r²SCAN gives SrSi₇P₁₀ in P1 a lattice constant a of 6.184 Å, a lattice constant b of 8.093 Å and a lattice constant c of 8.195 Å. Measurements on SrSi7P10 (P1) find a = 6.152, b = 8.042, c = 8.137 Å (single crystal, single-crystal X-ray diffraction, on the paper's own axes).
OFR2 gives gamma-molybdenum monocarbide a volume of 10.3 Å³/atom.
r²SCAN gives Pd substituting for Ni (next to 2 Fe, 2 Mn and 8 Ni) in MnFeNi6 in P4/mmm (1 in 24) a substitution energy of 0.16 eV.
v2-sregTM gives a (100) slab of Pd₈SbP₂ in C2/m (7.1 Å thin film) a calculated band gap of 0.00 eV.
rVV10 gives a neutral W-site vacancy (v_W) (site 1 of 2) in TaW₂VS₈ in P3m1 (supercell of 36 atoms) a density of states within about 0.4 eV of the Fermi level of 0.344 states/eV per atom, a spin polarisation near the Fermi level of -13.89 % and a largest spin moment on one atom of 0.840 μB.
GGA-PBEsol predicts that Te substituting for P (site 3 of 4) in Hf4Ni3P8 in P-4m2 (12.5% Te) has a density of states within about 0.4 eV of the Fermi level of 0.403 states/eV per atom.
SevenNet-l3i5 (machine-learned potential) predicts that Br substituting for Se (site 4 of 4) in TaMo3Se8 in P-6m2 (1 in 24) (remark: doubtful: it includes the strain energy of another functional's geometry) has a substitution energy of 0.48 eV.
r2SCAN+rVV10 predicts that Cu substituting for In in spinel CdIn2O4 in Fd-3m (1 in 8) has a substitution energy of 3.60 eV.